Computed values

## Cs2Sb [Pnma]
revPBE results
remark: it relaxed far from the starting structure
formation energy: -0.37 eV per atom

## chalcopyrite MgP2Si [I-42d]
optB86b-vdW results
computed band gap: 1.34 eV
experiment: band gap 2.34 eV (chalcopyrite, UV-vis-NIR transmittance)

## cubic perovskite BaIrO3
DFT-PBE results
volume: 13.4 Å³ per atom
experiment: volume 13.79 Å³/atom (diffraction)

## NaCl-type SYb
PBE0 results
computed band gap: 1.74 eV
experiment: optical gap 1.1 eV (optical absorption)